First-principles data

PbO, isolated sheet, uniaxial strain εyy = +1.5%, y in-plane and ⊥ shortest lattice vector by PBEsol → ionization energy 4.70 eV
trigonal GaBiSe₂Te (P3m1, No. 156), pressure: 0.5 GPa by r²SCAN+D3(BJ) → change in volume -1.444 %
HfSnPt2S8 (C2/m), on the lattice of TiSnPt2S8 by PBE (remark: doubtful) → hole mass (harmonic mean over directions) 0.754 m_e
rhombohedral Ti₄C₃N (R-3m, No. 166), under biaxial strain of -2% in the (0001) plane by PBE → lattice constant a 2.990 Å, lattice constant c 30.17 Å, density 5.148 g/cm³, mean distance to the nearest neighbour 2.120 Å, shortest distance from C to its first shell of neighbours 2.105 Å, longest distance from C to its first shell of neighbours 2.160 Å
tetragonal Sr₄As₂O (I4/mmm, No. 139), uniaxial strain ∥ [110]: +1.5% by HSE06@PBE → theoretical smallest direct gap 2.002 eV
orthorhombic ZnMgO₂ (Fmm2, No. 42) by vdW-DF-cx → volume 12.2 Å³ per atom
Nb2AlC MAX phase (P63/mmc), +1.6% biaxial strain in the (11-20) plane by PBEsol → strain normal to the (11-20) plane -1.013 %
Ti2Nb2VN5 (R3m) by LDA → formation energy -1.73 eV per atom
rhombohedral PbCo₄Fe₂Si (R-3m, No. 166) by PW91 → density of states within about 0.2 eV of the Fermi level 0.623 states/eV per atom, spin polarisation near the Fermi level -24.07 %, largest spin moment on one atom 2.708 μB
W3MoSe2Te6 (Pm) by r²SCAN+D3(BJ) → density of states within about 0.4 eV of the Fermi level 0.229 states/eV per atom
ZnCdGa4Se8 (C2) by PET-OMat-S+D3(BJ) (machine-learned potential) → lowest optical phonon at the zone centre (negative if imaginary) 41.07 cm⁻¹
SiC (P63/mmc), +1% uniaxial strain along [11-20] by PW91 → density of states within about 0.2 eV of the Fermi level 0.111 states/eV per atom
rhombohedral ZnHgTe₂ (R3m, No. 160) by LDA (remark: doubtful) → elastic constant C44 16.78 GPa, Poisson's ratio (Hill average) 0.337, longitudinal speed of sound in a polycrystal 3.209 km/s, transverse speed of sound in a polycrystal 1.591 km/s, elastic Debye temperature 170.6 K
rhombohedral Sc₂Se₂Te (R3m, No. 160), under biaxial strain of -0.5% in the (0001) plane by PBE+D3(BJ) (remark: without LO-TO splitting) → highest zone-center phonon 281 cm⁻¹
sapphire (Al₂O₃), pressure: 15 GPa by PBEsol → volume 8.1 Å³ per atom; vs lab value: Al2O3 (R-3c) at ambient pressure: volume = 8.50 Å³/atom (diffraction)
trigonal WTiS₃Se (P3m1, No. 156) by LDA (remark: doubtful: it includes the strain energy of another functional's geometry) → formation energy -1.07 eV per atom